As measured, BN (hexagonal (layered), P63/mmc) has a smallest direct gap of 6.42 eV (film, 300 K, photocurrent excitation spectroscopy). At the GLLB-SC level, wurtzite boron nitride shows a theoretical smallest direct gap of 10.81 eV.
At the PBE level, GeSi3C3Sn [Cm] shows a formation energy of 0.26 eV per atom.
At the MACE-MPA-0 (machine-learned potential) level, a (010)-oriented surface of yttrium hafnate [C2/m, No. 12] (9.4 Å film) shows a surface energy of 1.26 J/m².
According to PBE, ordered In0.5Ga0.5Sb [Cm, No. 8] (remark: without LO-TO splitting) has a highest zone-center phonon frequency of 133 cm⁻¹.
According to r2SCAN, the (11-20) surface of MoGeC2 [P3m1] (6.4 Å film) has an electron affinity of 4.66 eV.
At the SevenNet-l3i5 (machine-learned potential) level, a neutral Ga interstitial in Al3GaAs4 [P-43m] (32-atom cell, from the pure elements) shows a formation energy of 2.02 eV.
According to PBEsol, Cu(Ni) in Al1 Co2 Ni1 [I4/mmm, No. 139] (1 in 8) has a substitution energy of 0.55 eV.
At the PBEsol level, a neutral O interstitial in ε-Ti2N [P42/mnm] (24-atom cell) shows a largest shift of a host atom of 0.072 Å.
According to HSE06, niobium iron antimonide half-Heusler has a theoretical smallest direct gap of 2.027 eV.
At the r2SCAN level, Sn(Ga) (site 5 of 6) in ordered GaP0.5As0.5 [Cm, No. 8] (8.33% Sn) shows a lattice constant a of 13.07 Å, a lattice constant b of 4.015 Å, a lattice constant c of 11.14 Å, a mean distance from the doped site to its 4 nearest neighbours of 2.578 Å and a change in volume per atom of 3.062 %.
At the PBE level, a (11-20)-oriented surface of ordered Cd0.5Zn0.5O [P3m1, No. 156] (3.4 Å film) shows a theoretical band gap of 1.46 eV.
At the LDA level, C(N) (site 4 of 4) in α-trisilicon tetranitride (1 in 16) (remark: doubtful) shows a substitution energy of 4.66 eV.